Simulation summary

Compound	Symmetry	Theory	Cell volume per atom [Å^3/atom]	experiment
MgFeCu2	P4/nmm, no. 129	DFT-r2SCAN	13.4	-
Y2MoN4	Fddd, no. 70	DFT-r2SCAN	14.8	-
RhTiS3	P1, no. 1	r²SCAN+rVV10	16.9	-
CsRbSrSi4	P2_13, no. 198	DFT-r2SCAN	32.4	-
MnAlBO5	P2_1/c, no. 14	r²SCAN+U	8.6	-
ZnSnSe2	I4/mcm, no. 140	r²SCAN+rVV10	22.3	-
PdHfO4	P21	DFT-r2SCAN	11.1	-
HgBeSe2	P3, no. 143	r²SCAN+rVV10	22.6	-
Be2GeON2	I-4m2, no. 119	DFT-r2SCAN	8.4	-
lithium manganate (LiMn2O4)	Imma, no. 74	r²SCAN+U	10.1	LiMn2O4 (Fd-3m): volume 10.01 Å³/atom (295 K, diffraction)
scandium thiophosphate (ScPS4)	Pnna, no. 52	r²SCAN+rVV10	24.0	-
ordered Hf0.5Zr1.5C	Pmn2_1, no. 31	DFT-r2SCAN	17.0	-
YGeO3	Pnma, no. 62	DFT-r2SCAN	14.2	-
AuNbSe4	P21/c	r²SCAN+rVV10	22.5	-
Y2Pt2Te5	C2/m, no. 12	r²SCAN+rVV10	28.6	-
MnZr2Se4	C2/m, no. 12	DFT-r2SCAN	22.3	-